Calculations on CsK$_{3}$Cl$_{4}$ (Pm-3m) with CHGNet 0.3.0 (machine-learned potential) yield a cell volume per atom of 35.4 Å³ per atom.
Calculations on Zr3Al3C5 (P63/mmc) (-3% biaxial strain in the (10-10) plane) with PET-OMat-S (machine-learned potential) yield a cell volume per atom of 11.8 Å³ per atom.
Calculations on wurtzite beryllium telluride with PET-OMAD-S+D3(BJ) (machine-learned potential) yield a cell volume per atom of 21.3 Å³ per atom.
With PBE+D3(BJ), we obtain for MgInAlO$_{4}$ (R3m) a cell volume per atom of 11.3 Å³ per atom.
With GGA-PBEsol, we obtain for Ti$_{8}$CN$_{3}$ (P2/m) (at 9 gigapascals) a cell volume per atom of 11.8 Å³ per atom.
Calculations on YInN$_{2}$ (P4/mmm) (under uniaxial strain of -2% in the [110] direction) with GGA-PBE yield a cell volume per atom of 13.8 Å³ per atom.
With PET-OMat-S (machine-learned potential), we obtain for Si8C7Ge (Pm) (+2.25% uniaxial strain along [001]) a cell volume per atom of 11.7 Å³ per atom.
With GGA-PBEsol, we obtain for ScGaAl$_{2}$O$_{6}$ (R3) a cell volume per atom of 9.6 Å³ per atom.
With SevenNet-l3i5 (machine-learned potential), we obtain for Mo$_{2}$Rh (Fm-3m) a cell volume per atom of 17.9 Å³ per atom.
Calculations on SnGeSi (Imm2) (-0.8% (100) biaxial strain) with GGA-PBEsol yield a cell volume per atom of 25.0 Å³ per atom.
Calculations on NbWO$_{5}$ (Pmmm) with PET-OMat-S (machine-learned potential) yield a cell volume per atom of 14.3 Å³ per atom.
Calculations on SnSi$_{2}$O$_{6}$ (C2) (under uniaxial strain of +3% in the [100] direction) with GGA-PBEsol yield a cell volume per atom of 14.3 Å³ per atom.
With GGA-PBE, we obtain for Co$_{5}$Cu$_{3}$ (P-6m2) (+1.2% (0001) biaxial strain) a cell volume per atom of 11.5 Å³ per atom.
With GGA-PBEsol, we obtain for Ba2SiVS6 (P-3m1) a cell volume per atom of 21.3 Å³ per atom.
Calculations on zinc-blende SnGe with LAK yield a cell volume per atom of 30.7 Å³ per atom.
With PET-OMAD-S (machine-learned potential), we obtain for Al$_{3}$Fe (Pm-3m) (-2.4% (110) biaxial strain) a cell volume per atom of 12.9 Å³ per atom.
Calculations on SnNbS2Se2 (P3m1) (at 2 GPa) with PBE+D3(BJ) yield a cell volume per atom of 20.4 Å³ per atom.
With PET-MAD-S 1.6 (machine-learned potential), we obtain for tantalum(V) oxide (Cmmm) a cell volume per atom of 13.8 Å³ per atom. In the lab, Ta2O5 (Pmmm) shows a volume of 12.73 Å³/atom (diffraction).
Calculations on NdCuO2 (R-3m) with MACE-MPA-0 (machine-learned potential) yield a cell volume per atom of 17.5 Å³ per atom. Experimentally, it has a volume of 16.99 Å³/atom (diffraction).
With GGA-PBE, we obtain for Au$_{3}$In$_{2}$Sn$_{3}$ (Pm) a cell volume per atom of 25.0 Å³ per atom.
With GGA-PBEsol, we obtain for Li3SbO4 (Pmn21) a cell volume per atom of 11.4 Å³ per atom. Experimentally, Li3SbO4 (P2/c) has a volume of 9.49 Å³/atom (293 K, diffraction).
Calculations on CaCu5-type YCo$_{5}$ (-1.5% (0001) biaxial strain) with SevenNet-l3i5 (machine-learned potential) yield a cell volume per atom of 13.6 Å³ per atom. Experiment gives unstrained YCo5 (P6/mmm) a volume of 13.88 Å³/atom (diffraction).
Calculations on low quartz (silicon(IV) oxide) with GGA-PBEsol yield a cell volume per atom of 12.9 Å³ per atom. In experiments on it, the volume is 12.56 Å³/atom (diffraction).
Calculations on Ag$_{2}$FeC$_{2}$O$_{6}$ (R-3) with PBE+U yield a cell volume per atom of 11.8 Å³ per atom.
Calculations on Ba$_{5}$ZrV$_{4}$O$_{15}$ (P1) with PBE+U yield a cell volume per atom of 13.4 Å³ per atom.
With PET-MAD-S 1.6 (machine-learned potential), we obtain for Ag$_{4}$Cu$_{3}$Sn$_{3}$ (Amm2) (at 10 gigapascals) a cell volume per atom of 16.5 Å³ per atom.
Calculations on TaIrCo$_{2}$ (P4/mmm) with GGA-PBEsol yield a cell volume per atom of 12.7 Å³ per atom.
With SevenNet-l3i5+D3(BJ) (machine-learned potential), we obtain for In3GaSe3S (P3m1) (-0.75% biaxial strain in the (0001) plane) a cell volume per atom of 27.3 Å³ per atom.
Calculations on KLaHf$_{2}$O$_{6}$ (P4/mmm) with revPBE yield a cell volume per atom of 14.4 Å³ per atom.
With SevenNet-0 (machine-learned potential), we obtain for WCr2B3 (C2/m) a cell volume per atom of 9.2 Å³ per atom.
Calculations on Ti$_{3}$CoPd$_{2}$Ge$_{3}$ (Amm2) (under uniaxial strain of +2% in the [001] direction) with GGA-PBE yield a cell volume per atom of 15.3 Å³ per atom.
With GGA-PBEsol, we obtain for AlVAs$_{2}$Br$_{2}$ (I-4m2) (+3% (001) biaxial strain) (remark: doubtful) a cell volume per atom of 23.0 Å³ per atom.